Simulation summary

Within DFT-r2SCAN, Ca2VNbO6 (space group P4/mmm) is found to have a magnetic moment per atom of 0.18 Bohr magnetons per atom.
Pt3PdGeSi3 (space group Pm) was studied in DFT-PBE (remark: doubtful: it includes the strain energy of another functional's geometry), where its enthalpy of formation equals -0.55 eV/atom.
Within PET-OMat-S (machine-learned potential), YCr5Fe7 (space group Imm2) (-2% biaxial strain in the (001) plane) is found to have an elastic strain energy of 8.564 meV per atom and an average in-plane stress (tensile positive) of -5.670 GPa.
Within DFT-PBE, AgFeC2O6 (space group R-3) (-3% uniaxial strain along [0001]) (remark: not the ground state) is found to have an average transverse strain of 0.628 %.
Within DFT-PBEsol, WTiSi2 (space group Pmc2_1) (+3% biaxial strain in the (001) plane) is found to have an average volume per atom of 14.6 A^3/atom.
NdVO3 (space group Pm-3m) (on the lattice of NdCrO3) was studied in DFT-PBEsol, where its magnetic moment per atom equals 0.71 Bohr magnetons per atom.
Within PBE0@PBE, Al5GaAs4Sb2 (space group P1) (-1% biaxial strain in the (100) plane) is found to have a calculated energy gap of 2.19 eV.
Within PET-OMat-S+D3(BJ) (machine-learned potential), In8PAs7 (space group R3) is found to have a C44 of 25.99 GPa, a ν_VRH of 0.299, an empirical-model Hv of 3.831 GPa, an isotropic aggregate V_P of 3.836 km s⁻¹, an aggregate shear-wave velocity V_S of 2.055 km s⁻¹ and a Θ_D (elastic) of 232.3 K.
HfMnSi2 (space group Immm) was studied in DFT-PBE, where its a-axis lattice constant equals 5.105 angstrom, its cell parameter along the b axis equals 7.853 angstrom and its unit cell dimension c equals 17.11 angstrom.
TaNb2P3 (space group I4/mmm) was studied in SevenNet-l3i5 (machine-learned potential) (remark: doubtful: it relaxed to a cell whose proportions differ from the given one's by over 8%), where its C44 equals 27.87 GPa, its ν_VRH equals 0.355, its isotropic aggregate V_P equals 5.113 km s⁻¹, its aggregate shear-wave velocity V_S equals 2.425 km s⁻¹ and its Θ_D (elastic) equals 317.4 K.
V2SSe3 (space group P-3m1) was studied in DFT (LDA), where its mean density of states in a window of roughly ±0.4 eV centred on E_F equals 0.667 states/eV per atom, its spin polarization around the Fermi energy equals -8.82 % and its largest atomic spin magnetic moment equals 0.605 μ_B.
Within MACE-MPA-0+D3(BJ) (machine-learned potential), LaY2AlO6 (space group Cm) is found to have an average volume per atom of 13.7 A^3/atom.
silicon(IV) oxide (SiO2) (space group P6_322) was studied in DFT-PBEsol (remark: doubtful), where its direction-averaged hole mass m_h (harmonic mean) equals 1.699 m0.
MgNb2O6 (space group Cmmm) was studied in DFT-PBEsol, where its average volume per atom equals 11.4 A^3/atom. In the lab, MgNb2O6 (Pbcn) shows a volume of 11.31 Å³/atom (diffraction).
Al2PSb (space group R3m) was studied in DFT-PBEsol, where its direction-averaged hole mass m_h (harmonic mean) equals 0.227 m0.
Ba2ZrTiSe6 (space group P-3m1) (at 4.5 GPa) was studied in SevenNet-0 (machine-learned potential), where its average volume per atom equals 25.2 A^3/atom.